Calculated properties

With GGA-PBEsol, we obtain for double perovskite BYNO ((111) biaxial strain, ε = +1%) an average volume per atom of 15.1 Å³ per atom. In the lab, unstrained Ba2YNbO6 (Fm-3m) shows a volume of 14.99 Å³/atom (diffraction).
With r²SCAN, we obtain for Hf3Si3N8 (space group C2) an average distance from the Hf site to its 4 nearest neighbors of 2.073 Å.
With HSE06@PBE, we obtain for monoclinic yttrium niobate (space group #14) a theoretical min. direct gap of 4.087 eV. As measured, YNbO4 (monoclinic fergusonite, C2/c) has a band gap of 4.56 eV (powder, 300 K, diffuse reflectance).
Calculations on Al2Cu (space group P-3m1) (+2% biaxial strain in the (0001) plane, other dimensions held) with GGA-PBE yield a DOS near EF (about ±0.2 eV) of 0.237 states/eV per atom and a ⟨vF⟩ of 10.17 10⁵ m/s.
With PET-MAD-S 1.6 (machine-learned potential), we obtain for Ti2NbVSi4 (space group Pmmm) (+3% biaxial strain in the (001) plane) an average volume per atom of 14.8 Å³ per atom.
Calculations on Zn2Cd3Sn3O8 (space group P4mm) (at 4 GPa) with PBE+D3(BJ) yield a crystallographic density Dx of 7.345 g cm⁻³, a mean NN distance of 2.158 Å, a shortest Sn nearest-neighbour distance of 2.134 Å, a d_max from Sn to its first coordination shell of 2.285 Å and a volumetric strain of -16.30 %.
With r²SCAN, we obtain for A15 PbV3 (remark: doubtful: it includes the strain energy of another functional's geometry) a formation energy of 0.18 eV per atom.
With r²SCAN, we obtain for cubic perovskite lead metastannate (space group #221) (remark: doubtful) a direction-averaged hole mass mh (harmonic mean) of 1.432 m0.
With GW (G0W0@PBE), we obtain for orthorhombic AlGaInAs3 (space group #44) a theoretical band gap Eg of 0.97 eV.
Calculations on brookite titanium dioxide (space group #61) ((010) biaxial strain, ε = -0.8%) with GFN1-xTB (tight binding) yield a theoretical min. direct gap of 2.112 eV. Experiment gives unstrained TiO2 (brookite, Pbca) a band gap of 3.2 eV.
With GGA-PBEsol, we obtain for orthorhombic WTiAs2 (space group #44) ((010) biaxial strain, ε = +0.5%) a theoretical band gap Eg of 0.00 eV.
With GFN1-xTB (tight binding), we obtain for monoclinic Al6GaNAs6 (space group #8) a bulk modulus B of 66 GPa.